| Compound | Symmetry | Case | measured | Method | Remark | Computed min. direct gap [eV] |
|---|---|---|---|---|---|---|
| CsInBr2 | C2/c | - | - | sX-LDA | - | 2.528 |
| ordered CdS₀.₄Se₀.₆ (112̄0) | R3m | slab thickness = 4.2 Å | - | rev-vdW-DF2 | - | 1.989 |
| LiI | Fm-3m | (110) surface, 8.4 Å film | bulk LiI (Fm-3m): band gap 6.4 eV | MS-PBEl | - | 4.481 |
| Au₂RbPSe₄ (0 1 0) | I222 | slab thickness = 4.0 Å | - | HISS | - | 3.431 |
| beta-SrCN2 | R-3m | (10-10) surface, 4.6 Å film | - | hybrid DFT (HSE06) | - | 3.062 |
| CdMg₅S₆ (0 1 0) | C2/m | slab thickness = 11.1 Å | - | hybrid DFT (HSE06) | - | 2.465 |
| KCsO (0 0 1) | C2/m | slab thickness = 6.8 Å | - | HISS+SOC | - | 2.125 |
| Mg2CdS2Se | Cmc21 | (100) surface, 12.3 Å film | - | hybrid DFT (HSE06) | - | 3.556 |
| VSe₂H | R3m | 2D form, 2L | - | HSE06+D3(BJ) | - | 2.557 |
| Pb4CdS3Se2 | R3m | - | - | HISS | - | 1.153 |
| SnZrHfSe₆ | R3 | - | - | DFT (PBEsol) | doubtful: the gap is so narrow that the bands may be crossed or inverted | 0.543 |
| BiSO | I4/mmm | - | - | DFT (PBEsol) | - | 0.849 |
| RhKRb₂F₆ (1 1 0) | Fm3̄m | slab thickness = 6.3 Å | - | HISS | - | 5.552 |
| ordered In₀.₄Ga₀.₆P₀.₂Sb₀.₈ (112̄0) | R3m | slab thickness = 8.7 Å | - | HSE12s+SOC | - | 1.341 |
| monoclinic Y2O3 | C2/m | (001) surface, 22.5 Å film | bulk Y2O3 (Ia-3): band gap 5.5 eV | hybrid DFT (HSE06) | - | 1.880 |
| ordered Hg₀.₄Zn₀.₆Se₀.₂Te₀.₈ (112̄0) | R3m | slab thickness = 8.7 Å | - | HISS | - | 2.127 |